Calculated properties

Within DFT-LDA, ordered Ge₀.₅Si₂.₅N₄ (I4̄, tetragonal) is found to have a V/N of 9.8 Å3/atom.
SrWAs₃ (C2/m, monoclinic) was studied in GGA-PBEsol, where its D(E) averaged from about 0.2 eV below to about 0.2 eV above EF equals 0.433 states/eV per atom.
Within r²SCAN, Cd₆Ag₂Ga (P3̄m1, trigonal) is found to have a formation energy from the elements of 0.06 eV/atom.
Li₂Y₂SiS₆ (Cc, monoclinic) was studied in GGA-PBEsol, where its shear modulus (VRH average) equals 15.87 GPa, its aggregate Young's modulus Y (VRH) equals 42.25 GPa, its VRH Poisson's ratio equals 0.331, its longitudinal sound velocity vl (polycrystalline) equals 4.639 km/s and its transverse sound velocity vt of the polycrystalline aggregate equals 2.333 km/s.
Ru₂NiSnSi₂ (P4/mmm, tetragonal) (fixed Ru₂NiGeSi₂ cell) was studied in rMS-RPBEl, where its D(E) averaged from about 0.2 eV below to about 0.2 eV above EF equals 0.344 states/eV per atom.
Sn2Cu5S7 (C2) (+1.2% biaxial strain in the (100) plane) was studied in r²SCAN, where its D(E) averaged from about 0.4 eV below to about 0.4 eV above EF equals 0.385 states/eV per atom, its strain-induced change in total energy equals 1.507 meV atom⁻¹ and its average of the two in-plane principal stresses (tension taken as positive) equals 1.107 GPa.
Within HSE, Be₃Hg₃SeTe₅ (P3m1, trigonal) (uniaxial strain ∥ [0001]: +2%, transverse dimensions constant) is found to have a calculated minimum direct band gap of 0.245 eV.
Within HSE, GaAl₃P₃As (R3m, rhombohedral) (fixed GaAl₃P₃Sb cell) is found to have a mean NN distance of 2.436 angstrom and a mean distance d_avg of the 4 nearest atoms from the As site of 2.483 angstrom.
Within HSE, RhPtNiGa (F4̄3m, cubic) (+1.5% (110) biaxial strain) is found to have a calculated bandgap energy of 0.00 eV.
Within vdW-DF-C09, CaInAlF6 (P312) is found to have a formation energy from the elements of -3.37 eV/atom.
Within GGA-PBEsol, Ni₇Sn (P6̄m2, hexagonal) is found to have a D(E) averaged from about 0.2 eV below to about 0.2 eV above EF of 1.577 states/eV per atom, a spin polarisation of the electronic states near the Fermi level of -59.74 %, a maximum atom-resolved spin moment of 0.550 μB, a magnetocrystalline anisotropy energy E_MCA (positive favors an easy axis) of 0.004 meV atom⁻¹, a uniaxial magnetocrystalline anisotropy constant Ku (positive for easy axis) of 0.055 MJ/m³ and an orbital magnetic moment of the most magnetic element of 0.030 μB.
MgZrF₆ (magnesium hexafluorozirconate) (P4/mmm, tetragonal) (+2.4% (001) biaxial strain) was studied in WC (remark: doubtful: the gap is so narrow that the bands may be crossed or inverted), where its calculated minimum direct band gap equals 0.467 eV.
Within vdW-DF-cx, LaLi3Al2 (P6/mmm) (remark: doubtful: the cell is unstable against strain in DFT) is found to have an elastic stiffness c11 of 16.60 GPa, an elastic stiffness c12 of 80.20 GPa, an elastic stiffness c13 of 14.00 GPa, an elastic stiffness c33 of 70.14 GPa and an elastic stiffness c44 of 28.21 GPa.
Within r²SCAN, C₆H₅NO₃ (P2₁/m, monoclinic) (at 1 GPa) is found to have a harmonic mean of the directional hole effective masses of 2.188 m_e.
Within HSE06+D3, C₇H₇BrN₂S (P1̄, triclinic) (at 2 GPa) is found to have a longest Br bond length in the first coordination shell of 1.881 angstrom and a relative volume change of -11.96 %.
In experiments on C2H2N6O4 (P21/c), the volume is 11.47 Å³/atom (293 K, diffraction). C₂H₂N₆O₄ (P2₁/c, monoclinic) was studied in rVV10, where its V/N equals 10.8 Å3/atom.